HSE06 hybrid DFT predicts that Zn<sub>2</sub>PN<sub>3</sub> (space group #36) (+2.4% uniaxial deformation along [100]) has a lattice parameter along the a axis of 9.586 angstrom, a b lattice parameter of 5.422 angstrom, a unit cell dimension c of 4.899 angstrom, a density of 5.314 g/cm^3, an average distance from each atom to its closest neighbor of 1.760 angstrom and a shortest P–X distance (X in the first shell) of 1.613 angstrom. As measured, Zn2PN3 (Cmc21) has a = 9.378, b = 5.477, c = 4.924 Å (powder X-ray diffraction, on the paper's own axes).
r2SCAN meta-GGA gives ordered W<sub>0.75</sub>Mo<sub>0.25</sub>O<sub>3</sub> (space group #25) ((010)-plane biaxial strain: +0.5%) a lattice parameter along the a axis of 5.337 angstrom, a b lattice parameter of 10.58 angstrom, a unit cell dimension c of 3.999 angstrom, a density of 6.171 g/cm^3, an average distance from each atom to its closest neighbor of 1.820 angstrom and a shortest Mo–X distance (X in the first shell) of 1.708 angstrom.
DFT (PBEsol) predicts that hcp Co has a lattice parameter along the a axis of 2.452 angstrom, a unit cell dimension c of 3.961 angstrom, a density of 9.489 g/cm^3 and an average distance from each atom to its closest neighbor of 2.435 angstrom. As measured, it has a = 2.502, c = 4.061 Å (α, hcp, 298 K) and a density of 8.86 g/cm³ (hexagonal, single crystal, 298 K).
DFT (PBEsol) gives Co<sub>3</sub>Pd<sub>5</sub> (space group #123) ((001)-plane biaxial strain: -1.5%) a lattice parameter along the a axis of 2.626 angstrom, a unit cell dimension c of 15.07 angstrom, a density of 11.33 g/cm^3, an average distance from each atom to its closest neighbor of 2.586 angstrom, a shortest Pd–X distance (X in the first shell) of 2.577 angstrom and a largest Pd–ligand distance in the first coordination shell of 2.802 angstrom.
HSE06 hybrid DFT gives Pb<sub>3</sub>SnSe<sub>4</sub> (space group #12) (pressurized to 1 GPa) a lattice parameter along the a axis of 14.30 angstrom, a b lattice parameter of 4.307 angstrom, a unit cell dimension c of 7.465 angstrom, a density of 7.748 g/cm^3, an average distance from each atom to its closest neighbor of 3.024 angstrom and a shortest Pb–X distance (X in the first shell) of 3.051 angstrom.
r2SCAN meta-GGA gives ordered TiSi<sub>0.5</sub>Ge<sub>0.5</sub> (space group #12) a lattice parameter along the a axis of 8.431 angstrom, a b lattice parameter of 3.649 angstrom, a unit cell dimension c of 8.921 angstrom, a density of 5.338 g/cm^3, an average distance from each atom to its closest neighbor of 2.617 angstrom and a lattice angle β of the conventional cell of 117.0 °.
r2SCAN meta-GGA gives Sr<sub>2</sub>Cu<sub>2</sub>O<sub>5</sub> (space group #55) (-1.2% uniaxial deformation along [100]) a lattice parameter along the a axis of 5.412 angstrom, a b lattice parameter of 10.92 angstrom, a unit cell dimension c of 3.715 angstrom, a density of 5.782 g/cm^3, an average distance from each atom to its closest neighbor of 2.022 angstrom and a shortest Cu–X distance (X in the first shell) of 1.834 angstrom. As measured, Sr2Cu2O5 (Pbam) has a = 5.424, b = 10.837, c = 3.731 Å (powder X-ray diffraction, on the paper's own axes).
HSE06+D3 predicts that Sb<sub>2</sub>Te<sub>3</sub> (space group #164) (+1% uniaxial deformation along [1-100]) has a lattice parameter along the a axis of 4.272 angstrom, a unit cell dimension c of 10.55 angstrom, a density of 6.276 g/cm^3, an average distance from each atom to its closest neighbor of 3.011 angstrom, a shortest Te–X distance (X in the first shell) of 2.976 angstrom and a largest Te–ligand distance in the first coordination shell of 3.149 angstrom. As measured, unstrained Sb2Te3 (rhombohedral, R-3m) has a density of 6.5 g/cm³.